Computed values

We ran CHGNet 0.3.0 (machine-learned potential) on tetragonal WMoSn intermetallic (I4/mmm) (+1% (001) biaxial strain) and found that its energy relative to the unstrained structure is 1.258 meV per atom and its mean in-plane stress (negative in compression) is 1.051 GPa.
We ran revTPSS on orthorhombic Ta5W intermetallic (Cmmm) and found that its DOS within ~0.4 eV of EF is 1.110 states/eV per atom.
When LaRu2GeSi (I4mm) is calculated with DFT-PBEsol, the formation energy from the elements is -0.79 eV per atom.
When tetragonal Al4PAs3 (P-4m2) is calculated with DFT-PBEsol (remark: without LO-TO splitting), the highest-frequency Γ mode without LO–TO splitting is 426 cm-1.
We ran DFT-HSE06 on rhombohedral LaAuPdIn intermetallic (R3m) and found that its DOS within ~0.2 eV of EF is 0.537 states/eV per atom and its mean Fermi velocity ⟨vF⟩ is 6.426 10⁵ m/s.
We ran DFT-r2SCAN on CdSnZn2Te4 (I-4) (-0.75% uniaxial strain along [001]) and found that its calculated Eg is 0.57 eV.
We ran DFT-r2SCAN on tetragonal silver nickel vanadium sulfide (AgNi2VS4) (P-42m) (-1.2% strain applied along the [110] axis) and found that its net spin moment is 0.25 μB per atom.
When orthorhombic barium calcium sulfide (BaCa3S4) (Cmmm) (+4.5% shear, axes [001] and [100]) is calculated with AM05, the calculated Eg is 2.10 eV.
When hexagonal titanium tantalum aluminum carbide (TiTaAlC) (P63mc) is calculated with DFT-HSE06, the DOS within ~0.2 eV of EF is 0.268 states/eV per atom.
When cubic scandium nickel arsenide (ScNiAs) (F-43m) is calculated with DFT (LDA), the B0 is 140 GPa.
We ran vdW-DF3-opt1 on orthorhombic La2Cu2In intermetallic (Immm) and found that its DOS within ~0.2 eV of EF is 0.814 states/eV per atom.
We ran DFT (LDA) on InAlTe3 (Cmc21) and found that its volume is 30.4 Å^3/atom.
When Ti3W5 (I-4m2) is calculated with PET-OMAD-S (machine-learned potential) (remark: without LO-TO splitting), the highest-frequency Γ mode without LO–TO splitting is 290 cm-1.
When trigonal CrTiSi3C5 (P3m1) (-0.5% (0001) biaxial strain) is calculated with DFT-PBEsol, the volume is 10.9 Å^3/atom.
We ran PET-MAD-S 1.6 (machine-learned potential) on brownmillerite Sr2In2O5 (ε = +1.6% along [100], all other strain components zero) and found that its energy relative to the unstrained structure is 1.916 meV per atom and its applied uniaxial stress (σ > 0 for tension) is 2.437 GPa.
When tetragonal AgAlSiS4 (I-4) is calculated with DFT-r2SCAN, the calculated Eg is 3.36 eV.
When tetragonal barium strontium oxide (Ba4SrO5) (I4/m) (+3.38% shear, axes [110] and [001]) is calculated with DFT-r2SCAN, the lowest q = 0 optical phonon frequency ν_opt (minus sign if imaginary) is 70.57 cm-1, the mean clamped-ion dielectric constant is 3.834 and the n∞ (orientational average) is 1.958.
When monoclinic calcium thorium iodide (CaThI6) (C2/m) is calculated with r2SCAN+D3(BJ), the volume is 44.7 Å^3/atom.
When tetragonal Zr4HfRu intermetallic (P4/mmm) is calculated with PET-MAD-S 1.6 (machine-learned potential) (remark: without LO-TO splitting), the highest-frequency Γ mode without LO–TO splitting is 212 cm-1.
We ran DFT-r2SCAN on TaCo2P2 (P-3m1) (on the lattice of ZrCo2P2) and found that its ρλ figure of merit for c-axis transport is 11.62 10⁻¹⁶ Ω m².
We ran DFT (LDA) on CuGa2S4 (I-4) (remark: doubtful: it includes the strain energy of another functional's geometry) and found that its formation energy from the elements is -0.59 eV per atom.
We ran PET-OMAD-S (machine-learned potential) on Ga5P4As (I-4m2) and found that its formation energy from the elements is -0.38 eV per atom.
When orthorhombic molybdenum ruthenium cobalt silicide (MoRuCoSi3) (Pmm2) is calculated with PET-OMat-S (machine-learned potential), the volume is 14.8 Å^3/atom.
When orthorhombic Ga4PAsSb2 (Amm2) is calculated with DFT (LDA), the B0 is 65 GPa.
When La3P2O (Immm) is calculated with DFT-PBEsol (remark: without LO-TO splitting), the highest-frequency Γ mode without LO–TO splitting is 286 cm-1.
We ran HLE17 on hexagonal rubidium cesium scandium sulfide (RbCsSc2S4) (P-6m2) and found that its electron effective mass is 1.01 m0.
We ran PET-OMat-S (machine-learned potential) on In3Al4P4As3 (R3m) (at 1 GPa) (remark: without LO-TO splitting) and found that its highest-frequency Γ mode without LO–TO splitting is 441 cm-1.
When monoclinic Zn4SeS2Te (Cm) is calculated with SOGGA (remark: doubtful: it includes the strain energy of another functional's geometry), the formation energy from the elements is -0.57 eV per atom.
We ran DFT-HSE06 on orthorhombic Li2Ga intermetallic (Cmcm) (-1% strain applied along the [010] axis) and found that its lowest q = 0 optical phonon frequency ν_opt (minus sign if imaginary) is 76.79 cm-1.
We ran DFT-PBEsol on magnesite (magnesium carbonate) (at 10 gigapascals) and found that its B0 is 160 GPa. In experiments on MgCO3 (calcite type, R-3c) at ambient pressure, the bulk modulus is 113.8 GPa (298 K, adiabatic, Hill average from measured single-crystal stiffnesses, ultrasonic pulse).
We ran r2SCAN+SOC on orthorhombic Cs2PbBrI3 (Immm) and found that its formation energy from the elements is -1.52 eV per atom.
We ran WC on Au3Cu (Pm-3m) (-4.5% uniaxial strain along [111]) and found that its volume is 15.7 Å^3/atom. In experiments on unstrained Au3Cu (Pm-3m), the volume is 17.07 Å³/atom (diffraction).